First-principles data

tetragonal AgTlI₂ (I4/mcm), under 1 GPa pressure | HSE06 hybrid DFT | mean atomic volume: 33.4 Å³/atom; vs measured: AgTlI2 (I4/mcm) at ambient pressure: volume 33.30 Å³/atom (diffraction)